Calculated properties

monoclinic sodium trititanate [P2_1/m, no. 11]
functional: HSE06+D3
maximum phonon frequency at Γ with the non-analytical term correction: 1007 cm-1

Bi2MnTe4 [R-3m]
functional: r²SCAN0
atomic volume: 33.0 Å^3/atom
measured: volume = 31.69 Å³/atom (diffraction)

wurtzite cadmium sulphide [P6_3mc, no. 186]
functional: r²SCAN0
maximum phonon frequency at Γ with the non-analytical term correction: 306 cm-1
measured: zone-centre LO phonon = 305 cm⁻¹

rhombohedral cesium germanium triiodide [R3m, no. 160], geometry optimized at the r²SCAN+rVV10 level
functional: r²SCAN0
calculated direct gap Eg^dir: 1.66 eV
measured: band gap = 1.63 eV